crystal & symmetry & system & method & remark & result & experimental value \\
\hline
CaFeGe$_2$O$_6$ & C2/c, no. 15 & (001) slab, 10.4-Å-thick slab & PBEsol & - & electron affinity (EA) 3.22 eV & - \\
FeSn (iron monostannide) & Cmmm, no. 65 & - & PBEsol & - & calculated bandgap 0.00 eV & FeSn (P6/mmm): band gap = 0 eV (metallic, no gap) \\
Rh-In compound Rh$_3$In$_4$ & R$\bar{3}$m, no. 166 & - & PBEsol & without LO-TO splitting & highest-frequency Γ mode without LO–TO splitting 195 1/cm & - \\
BaPtIn3 & I4mm & (100) surface, 7.1 Å film & r²SCAN & - & mean nearest-neighbor separation 2.871 Å; geometric slab thickness excluding atomic radii 5.317 Å; shortest interatomic contact 2.663 Å & - \\
GeSiO4 & P-421m & (001) surface, 16.8 Å film & PBE0@PBE & - & calculated smallest valence-to-conduction band gap at the same k-point 3.703 eV & - \\
W$_3$Mo$_5$N$_4$ (tungsten molybdenum nitride) & Pmm2, no. 25 & neutral point defect V$_{W}$ (site 1 of 3), 24-atom simulation cell & r²SCAN & - & average nearest-neighbor outward relaxation at the defect site -0.001 Å; maximum host-atom displacement 0.122 Å & - \\
BaPbCr$_2$O$_8$ (barium lead chromium oxide) & I$\bar{4}$, no. 82 & - & HSE06 & - & mixing energy relative to BaCrO$_4$ and PbCrO$_4$ in the I41/a structure 6.467 meV per atom & - \\
Mg$_2$PtGaO$_6$ (magnesium platinum gallium oxide) & R3, no. 146 & - & r²SCAN & - & a-axis length 5.104 Å; unit-cell parameter c 13.56 Å & - \\
Ag6Cu & I4/mmm & neutral N interstitial, 35-atom cell, Cu-rich & r²SCAN & - & formation enthalpy 2.31 eV & - \\
Ta-Pt compound TaPt$_2$ & Immm, no. 71 & (110) slab, 11.4-Å-thick slab & PET-MAD-S 1.6 (machine-learned potential) & - & E$_{surf}$ 1.93 J m⁻² & - \\
Pd$_5$GaP (palladium gallium phosphide) & P4/mmm, no. 123 & point defect In$_{Ga}$, 1 in every 4 substituted & r2SCAN+D3(BJ)+SOC & doubtful: it includes the strain energy of another functional's geometry & substitution energy -0.06 eV & - \\
Ti$_2$TaGe$_6$ (titanium tantalum germanide) & C222, no. 21 & - & r²SCAN & - & E$_{form}$ -0.34 eV/atom & - \\
WB$_2$ (tungsten diboride) & R$\bar{3}$m, no. 166 & (10$\bar{1}$1) slab, 12.3-Å-thick slab & HISS+SOC & doubtful: it includes the strain energy of another functional's geometry & E$_{surf}$ 3.12 J m⁻² & - \\
HfMo$_2$CrN$_4$ (hafnium molybdenum chromium nitride) & Pm, no. 6 & neutral point defect V$_{Hf}$ (site 2 of 2), 32-atom simulation cell & r²SCAN & - & average nearest-neighbor outward relaxation at the defect site 0.037 Å; maximum host-atom displacement 0.265 Å & - \\
Cr3Si & Pm-3n & Ir substituting for Cr, 1 in 24 & HSE06 & doubtful: it includes the strain energy of another functional's geometry & substitution energy -0.60 eV & - \\
Fe-Ni-Ga compound Fe$_2$NiGa & I4/mmm, no. 139 & (100) slab, 3.5-Å-thick slab & LDA+SOC & doubtful: it includes the strain energy of another functional's geometry & E$_{surf}$ 2.47 J m⁻² & - \\
Rh-Zn-Al compound Rh$_3$Zn$_2$Al & Cmmm, no. 65 & - & HSE06 & - & DOS within ~0.4 eV of E$_F$ 0.264 states/eV per atom & - \\
Mg-Pt-In compound MgPtIn & I4mm, no. 107 & (100) slab, 12.1-Å-thick slab & PBEsol & - & work function φ 4.04 eV & - \\
Y$_2$PdAs$_2$ (yttrium palladium arsenide) & P6$_3$mc, no. 186 & (10$\bar{1}$0) slab, 3.7-Å-thick slab & r2SCAN+D3(BJ) & - & E$_{surf}$ 1.56 J m⁻² & - \\
Sc$_2$Ag$_2$Ti$_2$Se$_7$S & Cm, no. 8 & - & TM & doubtful: it includes the strain energy of another functional's geometry & E$_{form}$ -1.10 eV/atom & - \\
Ca3Mg2Au3 & P63/mcm & neutral Au-on-Mg antisite, 32-atom cell, from the pure elements & HSE06 & doubtful: it includes the strain energy of another functional's geometry & formation enthalpy -0.22 eV & - \\
NiCuS$_4$ (nickel copper sulfide) & C2/c, no. 15 & - & rVV10 & - & bulk modulus K 39 GPa & - \\
Co-Au-Cu-Sn compound CoAu$_2$CuSn$_4$ & P3m1, no. 156 & neutral point defect Cu$_{Au}$ (next to 1 Au, 1 Cu and 6 Sn), 32-atom simulation cell, with respect to the elemental phases & LDA & doubtful: it includes the strain energy of another functional's geometry & formation enthalpy 0.60 eV & - \\
LiAg$_3$Cl$_4$ (lithium silver chloride) & I$\bar{4}$2m, no. 121 & - & optB88-vdW & - & calculated largest eigenvalue gap in the neighborhood of the Fermi level 2.070 eV; calculated ε(lowest unoccupied) − ε(highest occupied) 2.070 eV & - \\
Mn-Pd compound MnPd$_4$ & I4/m, no. 87 & (110) slab, 12.9-Å-thick slab & N12 & not the ground state; doubtful: it includes the strain energy of another functional's geometry & E$_{surf}$ 1.83 J m⁻² & - \\
Pb$_2$SeO$_4$F$_2$ & C2/c, no. 15 & - & PBEsol & - & cell volume per atom 15.0 Å3/atom & - \\
Ag2Al & P-62m & - & r²SCAN & - & cell volume per atom 16.4 Å3/atom & - \\
NbRu2Fe & P4/mmm & neutral Nb vacancy, 32-atom cell, from the pure elements & r²SCAN & - & formation enthalpy 3.12 eV & - \\
ilmenite-type ZnGeO3 & R-3 & Mn substituting for Ge, 1 in 8 & HSE06 & - & calculated largest eigenvalue gap in the neighborhood of the Fermi level 4.402 eV; calculated ε(lowest unoccupied) − ε(highest occupied) 4.402 eV; total spin moment per cell 3 μB; highest spin moment of any atom 2.750 μB & - \\
Y$_6$Al$_2$N (yttrium aluminum nitride) & Fm$\bar{3}$m, no. 225 & (111) slab, 11.0-Å-thick slab & r2SCAN+SOC & - & work function φ 3.54 eV & - \\
KLiS (potassium lithium sulfide) & P4/nmm, no. 129 & (100) slab, 17.1-Å-thick slab & LDA & doubtful: it includes the strain energy of another functional's geometry & E$_{surf}$ 0.61 J m⁻² & - \\
tetragonal dichromium boride & - & point defect Sb$_{Cr}$, 1 in every 16 substituted & AM05 & doubtful: it includes the strain energy of another functional's geometry & substitution energy 2.92 eV & - \\